TiNi6Ge3Si3 (P-6m2); GGA-PBEsol; density: 7.302 g/cm³; mean distance to the nearest neighbour: 2.393 Å; lattice constant a: 4.922 Å; lattice constant c: 7.611 Å; mean distance from the Ti site to its 20 nearest neighbours: 2.965 Å
TaNbS5 (Pmn21); GGA-PBE; density: 3.193 g/cm³; mean distance to the nearest neighbour: 2.266 Å; lattice constant a: 4.598 Å; lattice constant b: 6.764 Å; lattice constant c: 14.52 Å; mean distance from the S site to its first shell of neighbours: 2.517 Å
ScGaN2 (R-3m); GGA-PBE; density: 5.554 g/cm³; mean distance to the nearest neighbour: 2.190 Å; lattice constant a: 3.128 Å; lattice constant c: 30.21 Å; mean distance from the Ga site to its 6 nearest neighbours: 2.175 Å
Ca2Sn2Se3Te3 (Cm); GGA-PBEsol; density: 5.279 g/cm³; mean distance to the nearest neighbour: 2.814 Å; lattice constant a: 16.49 Å; lattice constant b: 5.112 Å; lattice constant c: 7.059 Å; β of the conventional cell: 97.81 °
NaLaW2Se8 (I-4); GGA-PBEsol; density: 5.881 g/cm³; mean distance to the nearest neighbour: 2.450 Å; lattice constant a: 6.454 Å; lattice constant c: 15.75 Å; mean distance from the Na site to its 8 nearest neighbours: 3.136 Å
PdCuIn (P3m1); GGA-PBE; density: 9.719 g/cm³; mean distance to the nearest neighbour: 2.664 Å; lattice constant a: 4.375 Å; lattice constant c: 2.936 Å; mean distance from the Pd site to its 14 nearest neighbours: 2.943 Å
TiWC2 (R-3m); GGA-PBEsol; density: 10.59 g/cm³; mean distance to the nearest neighbour: 2.153 Å; lattice constant a: 3.044 Å; lattice constant c: 14.99 Å; mean distance from the Ti site to its 6 nearest neighbours: 2.150 Å
CsInMoS4 (F-43m); r²SCAN; density: 2.045 g/cm³; mean distance to the nearest neighbour: 2.658 Å; lattice constant a: 11.53 Å; mean distance from the In site to its 4 nearest neighbours: 2.799 Å
ScB3N4 (Pmm2); rev-vdW-DF2; density: 2.607 g/cm³; mean distance to the nearest neighbour: 1.523 Å; lattice constant a: 2.663 Å; lattice constant b: 6.244 Å; lattice constant c: 5.111 Å; mean distance from the Sc site to its 3 nearest neighbours: 1.850 Å
lead scandium niobate (Pb2ScNbO6) (P4/mmm); r²SCAN; density: 7.982 g/cm³; mean distance to the nearest neighbour: 2.145 Å; lattice constant a: 4.062 Å; lattice constant c: 8.172 Å; mean distance from the Pb site to its 12 nearest neighbours: 2.887 Å
D1a MoNi4; GGA-PBEsol; density: 9.793 g/cm³; mean distance to the nearest neighbour: 2.500 Å; lattice constant a: 5.652 Å; lattice constant c: 3.511 Å; mean distance from the Mo site to its 12 nearest neighbours: 2.515 Å [measured: a = 5.724, c = 3.564 Å (tetragonal, X-ray diffraction)]
Ga3Al2As4Bi (R3m); GGA-PBE; density: 5.042 g/cm³; mean distance to the nearest neighbour: 2.513 Å; lattice constant a: 4.152 Å; lattice constant c: 51.07 Å; mean distance from the Bi site to its 4 nearest neighbours: 2.695 Å
B19 TiPt (Pmma); GGA-PBEsol; density: 13.37 g/cm³; mean distance to the nearest neighbour: 2.723 Å; lattice constant a: 4.570 Å; lattice constant b: 2.741 Å; lattice constant c: 4.820 Å; mean distance from the Ti site to its 12 nearest neighbours: 2.783 Å [measured: a = 4.55 Å (powder, X-ray diffraction, on the paper's own axes)]
BaPbGe2O6 (P4/mmm); GGA-PBEsol; density: 8.355 g/cm³; mean distance to the nearest neighbour: 2.091 Å; lattice constant a: 3.879 Å; lattice constant c: 7.739 Å; mean distance from the Ge site to its 6 nearest neighbours: 1.938 Å
Co2ZrSn2 (I4/mmm); GGA-PBEsol; density: 8.495 g/cm³; mean distance to the nearest neighbour: 2.573 Å; lattice constant a: 3.971 Å; lattice constant c: 11.07 Å; mean distance from the Sn site to its 5 nearest neighbours: 2.491 Å
B2 TiZn (Pm-3m), -0.8% isotropic strain within the (001) plane; GGA-PBEsol; density: 6.347 g/cm³; mean distance to the nearest neighbour: 2.680 Å; shortest distance from Zn to its first shell of neighbours: 2.680 Å; longest distance from Zn to its first shell of neighbours: 2.680 Å